Computed values

N-wollastonite (YSiO2N) (space group C2/c, #15); r²SCAN+U ΔSCF, scaled to measurement; estimated energy of the first Ce³⁺ 4f–5d absorption band 3.31 eV
BiInO3 (space group Pnma, #62); DFT-r2SCAN; weighted surface energy of the Wulff shape 0.63 J/m^2; fraction of the Wulff shape covered by the predominant {hkl} family 42 %; particle flatness (Wulff model) 1.87; elongation of the equilibrium crystal habit 1.04; particle sphericity from the Wulff construction 0.84; formation energy of a 5 nm nanoparticle -1.435 eV/atom
MgSO4 (space group I-4), (301) surface; DFT-r2SCAN (remark: perhaps lowered by a distortion); surface energy σ 0.5 J/m^2
ScGaS3 (space group Pnma); DFT-r2SCAN; total magnetic moment per atom 0.0 μ_B/atom
ScSiS3 (space group C2/m); DFT-r2SCAN; bulk elastic modulus 27 GPa
Bi2CdZnO4Cl2 (space group Pm, #6); r²SCAN+D4; theoretical electronic band gap 3.6 eV
Ag7MnTiV7O8F32 (space group P1, #1); DFT-HSE06; theoretical electronic band gap 2.3 eV
La4Ga2O9 (space group P2_1/c, #14), (11-1) facet; DFT-r2SCAN; r2SCAN E_ads(H2, molecular) -0.18 eV
Lu2Si2O7 (space group Fd-3m, #227); DFT-HSE06; theoretical minimum direct band gap 7.17 eV; theoretical fundamental gap including spin–orbit effects 6.99 eV; vs experimental value: Lu2Si2O7 (C2/m): optical gap = 7.15 eV (10 K, exciton peak in synchrotron VUV luminescence excitation)
La10Zn6O21 (space group Pm, #6); r²SCAN+U; total magnetic moment per atom 0.0 μ_B/atom
Ti2CO (space group P4/mmm); DFT-r2SCAN; theoretical electronic band gap 0.0 eV
BaMg2Sb2 (space group P-3m1, #164); DD-RSH-CAM with spin-orbit coupling; theoretical electronic band gap 1.2 eV